Simulation summary

r²SCAN run on BaSc2HfInCO (P4/nmm), (001) surface finished: WF = 1.69 eV
r2SCAN+U run on CuNiVO4 (Imma) (remark: the magnetic order is undecided) finished: net magnetic moment μ = 0.00 Bohr magnetons per atom
r²SCAN run on FeMn3(102) (Pmmm) finished: surface energy γ = 1.87 J m-2
r²SCAN run on orthorhombic inverse perovskite Sr3SiO finished: atomic volume = 25.7 A^3/atom; vs experiment: volume 25.54 Å³/atom (diffraction)
the study of a defect in HSE06 (with r2SCAN's lattice and size correction) run on V8Al9Zn14CuN32 (P1), Li-on-Zn substitution (Li_Zn) finished: HSE06 acceptor ionisation energy of the defect, measured from the top of the valence band = 0.66 eV, deepest defect level from the nearest band edge (HSE06) = 0.66 eV
G0W0@r2SCAN run on K2Si4O9 (potassium tetrasilicate) (P6_3/m) finished: calculated fundamental band gap from G₀W₀ = 8.34 eV
r2SCAN+rVV10 run on Sc20O19 (I4/m) finished: atomic volume = 11.2 A^3/atom
r²SCAN run on Nb2S3(11-24) (P6_322) finished: surface energy γ = 1.36 J m-2
G0W0 with spin-orbit coupling run on Nb2TeSe3I4 (Cm) finished: calculated band gap = 1.77 eV
r²SCAN run on MoO3 (molybdenum trioxide) (P6_3cm) finished: atomic volume = 15.3 A^3/atom; vs experiment: MoO3 (Pnma): volume 12.68 Å³/atom (diffraction)
r2SCAN+U run on K2Ni2Si2O7 (P-31m) finished: E_f = -2.30 eV per atom
a learned potential, on a structure that the potential relaxed and DFT didn't run on CaSmGe3 (Pmmn) finished: MLIP-relaxed volume (no DFT relaxation) = 22.80 A^3/atom, formation energy from a machine-learning potential on its own relaxed structure without DFT relaxation = -0.623 eV per atom, machine-learned force field energy above the hull of competing phases (MLFF-optimised geometry, not optimised by DFT) = 64 meV atom⁻¹